r2SCAN run on TiZn3Ga3 in Cmmm finished: average volume per atom = 15.1 Å³ per atom
r²SCAN+rVV10 run on Li2Mg3Si2 in R-3m finished: average volume per atom = 17.7 Å³ per atom
r²SCAN+rVV10 run on K5AuCl4 in C2/m finished: average volume per atom = 31.3 Å³ per atom
r2SCAN run on L12 ScIr3 finished: average volume per atom = 15.0 Å³ per atom
r2SCAN run on chalcopyrite copper thiogallate finished: average volume per atom = 18.6 Å³ per atom [experiment: volume = 18.72 Å³/atom (diffraction)]
r2SCAN run on LiNdTi2O6 in Pmc2_1 finished: average volume per atom = 11.2 Å³ per atom
r2SCAN run on monoclinic ZrO2 in P21/c, no spin finished: average volume per atom = 11.8 Å³ per atom [experiment: ZrO2 (P21/c): volume = 11.73 Å³/atom (298 K, diffraction)]
r2SCAN run on In11Sb3O24 in P1 finished: average volume per atom = 12.3 Å³ per atom
r2SCAN run on HoCuIn in P-62m finished: average volume per atom = 20.5 Å³ per atom
r²SCAN+rVV10 run on Rb2AgAu3I8 in C2/c finished: average volume per atom = 36.2 Å³ per atom [experiment: volume = 36.73 Å³/atom (diffraction)]
r²SCAN+rVV10 run on CaTaO4 in P-1 finished: average volume per atom = 13.9 Å³ per atom
r2SCAN run on Cr3Rh7 in C2/m finished: average volume per atom = 13.6 Å³ per atom
r2SCAN run on Rh2O3 (dirhodium trioxide) in R-3c, nonmagnetic calculation finished: average volume per atom = 10.6 Å³ per atom
r²SCANh run on SrMg15C8 in F-43m finished: average volume per atom = 14.0 Å³ per atom
PBE0 run on K8Li8Pb7VF48 in P312 finished: average volume per atom = 16.5 Å³ per atom
r2SCAN run on RbSr2BiO5 in Immm finished: average volume per atom = 17.3 Å³ per atom